BaCd2P2 [P-3m1], -0.8% biaxial strain in the (0001) plane
functional: DFT-PBE
length of lattice vector a: 4.415 angstrom
unit-cell parameter c: 7.639 angstrom
ρ: 5.460 g/cm³
nearest-neighbor distance averaged over all atoms: 2.788 angstrom
distance from barium to the closest atom in its first coordination shell: 3.255 angstrom
largest Ba–ligand distance in the first coordination shell: 3.255 angstrom
experiment: unstrained BaCd2P2 (P-3m1): a = 4.402 Å (powder, Guinier X-ray diffraction)

GaAl2N3 [P3m1], P3m1 order with 17% unlike pairs
functional: DFT (LDA)
length of lattice vector a: 3.115 angstrom
unit-cell parameter c: 15.07 angstrom
ρ: 4.347 g/cm³
nearest-neighbor distance averaged over all atoms: 1.894 angstrom

monoclinic intermetallic TaW₃Ag [Cm], -2% [001] uniaxial strain
functional: DFT-r2SCAN
length of lattice vector a: 13.45 angstrom
b: 4.604 angstrom
unit-cell parameter c: 2.663 angstrom
ρ: 17.06 g/cm³
nearest-neighbor distance averaged over all atoms: 2.663 angstrom
distance from silver to the closest atom in its first coordination shell: 2.663 angstrom

B2 NiTi, external pressure of 9 GPa
functional: DFT-PBEsol
length of lattice vector a: 2.925 angstrom
ρ: 7.071 g/cm³
nearest-neighbor distance averaged over all atoms: 2.533 angstrom
shortest Ni–X distance (X any atom): 2.533 angstrom
experiment: NiTi (austenite, Pm-3m) at ambient pressure: density = 6.45 g/cm³; NiTi (cubic, Pm-3m) at ambient pressure: a = 2.996 Å (X-ray diffraction)

tetragonal intermetallic TaNiAl₂ [I4̄m2], -1.5% [001] uniaxial strain
functional: DFT-PBE
length of lattice vector a: 3.826 angstrom
unit-cell parameter c: 8.045 angstrom
ρ: 8.279 g/cm³
nearest-neighbor distance averaged over all atoms: 2.706 angstrom
distance from tantalum to the closest atom in its first coordination shell: 2.706 angstrom
largest Ta–ligand distance in the first coordination shell: 2.776 angstrom

orthorhombic intermetallic Ho₃Co₆In₅ [Immm]
functional: DFT-PBE
length of lattice vector a: 4.280 angstrom
b: 9.572 angstrom
unit-cell parameter c: 12.65 angstrom

h-BN [P6₃/mmc], -2.25% equibiaxial strain in (0001)
functional: rev-vdW-DF2
length of lattice vector a: 2.453 angstrom
unit-cell parameter c: 6.521 angstrom
ρ: 2.425 g/cm³
nearest-neighbor distance averaged over all atoms: 1.417 angstrom
distance from boron to the closest atom in its first coordination shell: 1.417 angstrom
largest B–ligand distance in the first coordination shell: 1.417 angstrom
experiment: unstrained BN (hexagonal, P63/mmc): a = 2.5, c = 6.65 Å, density = 2.27 g/cm³ (ceramic, sintered)

hexagonal NbW₃Se₈ (niobium tungsten selenide) [P6̄m2], +1% equibiaxial strain in (0001)
functional: r2SCAN+rVV10
length of lattice vector a: 3.373 angstrom
unit-cell parameter c: 26.02 angstrom
ρ: 8.268 g/cm³
nearest-neighbor distance averaged over all atoms: 2.554 angstrom
distance from selenium to the closest atom in its first coordination shell: 2.545 angstrom
largest Se–ligand distance in the first coordination shell: 2.581 angstrom

tetragonal ordered Cd₀.₅Hg₀.₅O [P4/mmm], +2.4% equibiaxial strain in (001)
functional: DFT-PBE
length of lattice vector a: 3.519 angstrom
unit-cell parameter c: 4.687 angstrom
ρ: 9.870 g/cm³
nearest-neighbor distance averaged over all atoms: 2.344 angstrom
distance from oxygen to the closest atom in its first coordination shell: 2.344 angstrom
largest O–ligand distance in the first coordination shell: 2.488 angstrom

monoclinic GaInO₃ (gallium indium oxide) [C2/m]
functional: DFT-PBEsol
length of lattice vector a: 11.23 angstrom
b: 3.151 angstrom
unit-cell parameter c: 6.757 angstrom
ρ: 6.668 g/cm³
nearest-neighbor distance averaged over all atoms: 1.972 angstrom
conventional unit cell angle β: 104.3 deg

orthorhombic HfZrTi₂N₄ (hafnium zirconium titanium nitride) [Pmmm], +0.8% equibiaxial strain in (010)
functional: DFT-PBE
length of lattice vector a: 3.161 angstrom
b: 4.415 angstrom
unit-cell parameter c: 6.328 angstrom
ρ: 7.926 g/cm³
nearest-neighbor distance averaged over all atoms: 2.208 angstrom
distance from nitrogen to the closest atom in its first coordination shell: 2.207 angstrom

ordered MoSe₁.₅Te₀.₅, two-dimensional crystal
functional: DFT-PBE
length of lattice vector a: 3.378 angstrom
b: 5.839 angstrom
nearest-neighbor distance averaged over all atoms: 2.574 angstrom
thickness between the outermost atoms: 3.553 angstrom

trigonal intermetallic Au₃In₄Sn₂ [P3̄m1]
functional: DFT-r2SCAN
length of lattice vector a: 4.654 angstrom
unit-cell parameter c: 11.62 angstrom
ρ: 9.813 g/cm³
nearest-neighbor distance averaged over all atoms: 2.856 angstrom
distance from tin to the closest atom in its first coordination shell: 2.873 angstrom
largest Sn–ligand distance in the first coordination shell: 2.880 angstrom

trigonal InGa₂Al₃N₆ (indium gallium aluminum nitride) [P3m1]
functional: DFT-PBEsol
length of lattice vector a: 3.198 angstrom
unit-cell parameter c: 15.65 angstrom
ρ: 5.022 g/cm³
nearest-neighbor distance averaged over all atoms: 1.925 angstrom

hexagonal Lu₃Eu₂Si₃ (lutetium europium silicide) [P6₃/mcm]
functional: PBE+U
length of lattice vector a: 8.575 angstrom
unit-cell parameter c: 6.436 angstrom

monoclinic InCuO (indium copper oxide) [P2/c], +3% [100] uniaxial strain
functional: DFT-PBEsol
length of lattice vector a: 4.873 angstrom
b: 6.576 angstrom
unit-cell parameter c: 6.560 angstrom
ρ: 6.342 g/cm³
nearest-neighbor distance averaged over all atoms: 1.979 angstrom
distance from copper to the closest atom in its first coordination shell: 1.805 angstrom